Ga6AlP3As4 in #8 by rSCAN -> theoretical widest gap near the Fermi level 1.379 eV, theoretical gap between filled and empty levels 1.379 eV
alpha-CuGaO2 by PBEsol+U -> theoretical widest gap near the Fermi level 1.127 eV, theoretical gap between filled and empty levels 1.127 eV [measured: band gap = 2.55 eV (powder, optical absorption)]
HfTi2VO8 in #71 by PBEsol -> volume 10.7 Å³ per atom
BaSI in #12 by PET-OMat-S (machine-learned potential) -> shear modulus (Hill average) 9.10 GPa, Young's modulus (Hill average) 23.73 GPa, Poisson's ratio (Hill average) 0.304, longitudinal speed of sound in a polycrystal 2.756 km/s, transverse speed of sound in a polycrystal 1.462 km/s, elastic Debye temperature 144.0 K
V2Se3(110) surface in #2, 8.0 Å film by PBEsol (remark: not the ground state) -> surface energy 0.74 J/m²
NaCuBrI in P3m1, (11-20) surface, 10.8 Å film by HISS -> ionization potential 6.02 eV
CoGe2 in I4/mcm, (101) surface, 7.5 Å film by LDA -> density of states within about 0.2 eV of the Fermi level 0.574 states/eV per atom
SrIr2B2 in #70 by HSE06 -> density of states within about 0.4 eV of the Fermi level 0.122 states/eV per atom
SrPd2Al in #59 by v2-sregTM -> density of states within about 0.2 eV of the Fermi level 0.342 states/eV per atom
KNaCdSnS4 in #82 by PET-OMat-S+D3(BJ) (machine-learned potential) -> lowest optical phonon at the zone centre (negative if imaginary) 66.16 cm⁻¹
K2Ti2O5(010) surface in #12, 5.7 Å film by HSE06 -> electron affinity 1.23 eV
TaPd in #129, cadmium substituting for palladium (Cd_Pd), 1 in 16 by r²SCAN+rVV10 -> substitution energy 1.58 eV
Ag2Cu7 in Immm by r2SCAN -> density of states within about 0.2 eV of the Fermi level 0.266 states/eV per atom
Mg2Hg3SSe4 in #8 by M06-SX -> theoretical band gap 0.94 eV
As2Te3, neutral arsenic-on-tellurium antisite (As_Te) (6-fold site) in a sheet, 35-atom cell by r2SCAN -> theoretical widest gap near the Fermi level 0.784 eV, theoretical gap between filled and empty levels 0.000 eV
SnGe5Si2 in #82 by r2SCAN -> volume 23.3 Å³ per atom
In5PAs4(100) surface in #139, 6.0 Å film by r²SCAN+SOC (remark: doubtful: it includes the strain energy of another functional's geometry) -> surface energy 0.73 J/m²
Ba6Ni5O15 in #155, selenium substituting for nickel (Se_Ni) (site 2 of 3), 1 in 5 by r²SCAN+rVV10 (remark: doubtful: it includes the strain energy of another functional's geometry) -> substitution energy 0.54 eV
Ti6CuZn in #123, neutral interstitial nitrogen atom (N_i), 32-atom cell, from the pure elements by HSE06 (remark: doubtful: it includes the strain energy of another functional's geometry) -> formation energy -2.79 eV
Ga6PSb5 in #25, cadmium substituting for gallium (Cd_Ga) (site 3 of 4), 1 in 24 by r2SCAN -> lattice constant a 4.252 Å, lattice constant b 12.84 Å, lattice constant c 6.019 Å, mean distance from the doped site to its 4 nearest neighbours 2.733 Å, change in volume per atom 0.578 %
ScIrSn(10-10) surface in #189, 6.5 Å film by r²SCAN+D3(BJ) -> surface energy 1.96 J/m²
PdCuZnAl, (110) slab, about 11 Å thick, with In for the outermost Al by PBEsol -> work function 4.58 eV
In4PAs3 in #31, neutral arsenic monovacancy (V_As) (site 1 of 3), 32-atom cell, from the pure elements by LDA (remark: doubtful: it includes the strain energy of another functional's geometry) -> formation energy 2.47 eV
Mg5STe4 in I-4m2 by mBEEF (remark: doubtful: it includes the strain energy of another functional's geometry) -> formation energy -1.13 eV per atom